DFT results

r²SCAN run on Ba₂La₂Ag₂SeS₅ (space group Cm, no. 8) finished: Ba-site bond distance averaged over the first neighbor shell = 3.234 Å
GGA-PBEsol run on AgInGeTe4 (space group I-4) (remark: doubtful) finished: low-frequency dielectric constant = 15.2
PET-OMAD-S (machine-learned potential) run on Zn7S2Se3Te2 (space group R3m) finished: volume = 23.0 Å3/atom
r²SCAN run on NdOs₂Al₂B (space group P4/mmm, no. 123) finished: computed bandgap = 0.00 eV
LDA (VWN) run on Rb₂LiYI₆ (space group Fm3̄m, no. 225), same cell size and shape as Cs₂LiYI₆ finished: computed minimum direct band gap = 2.903 eV
GGA-PBEsol run on KYO2 (space group P63/mmc) (remark: without LO-TO splitting) finished: highest Γ-point phonon frequency = 507 cm-1
GGA-PBEsol run on ZnIn₂SnN₄ (space group I4̄, no. 82) finished: formation energy = -0.05 eV per atom
r2SCAN+rVV10 run on ZrPdAl (space group P6₃/mmc, no. 194), same cell size and shape as ZrNiAl finished: electronic density of states near the Fermi level (within about 0.2 eV) = 0.389 states/eV per atom
PET-OMAD-S (machine-learned potential) run on In₂AsSb (space group R3̄m, no. 166) finished: bulk modulus K = 57 GPa
r²SCAN run on C40 CrSi₂ (space group P6₂22, no. 180), uniaxial [112̄0] strain of +3% finished: volume = 11.8 Å3/atom; vs experiment: unstrained CrSi2 (P6422): volume 12.02 Å³/atom (diffraction)
GGA-PBEsol run on MnFe₂Al (space group Fm3̄m, no. 225), same cell size and shape as MnFe₂Ga finished: lowest zone-centre optic mode frequency (negative when imaginary) = 244.5 cm-1
SOGGA run on WPt₂Ni (space group Pmmm, no. 47) finished: electronic density of states near the Fermi level (within about 0.2 eV) = 0.688 states/eV per atom, average electron speed at the Fermi level = 4.887 10⁵ m/s, polycrystalline shear modulus in the Voigt-Reuss-Hill approximation = 146.7 GPa, polycrystalline Young's modulus (Hill) = 379.9 GPa, Poisson's ratio (Hill) = 0.295, longitudinal wave speed c_L in a polycrystal = 5.153 km s⁻¹
PET-OMAD-S (machine-learned potential) run on InAlGaP₃ (space group Cc, no. 9) finished: bulk modulus K = 75 GPa
HSE run on scheelite-type BaWO₄ finished: computed bandgap = 6.34 eV
SOGGA run on A15 Cr₃Si, -3.6% (001) biaxial strain finished: lowest zone-centre optic mode frequency (negative when imaginary) = 228.9 cm-1
HSE run on La2InFeO6 (space group R-3) (remark: not the ground state; without LO-TO splitting) finished: highest Γ-point phonon frequency = 678 cm-1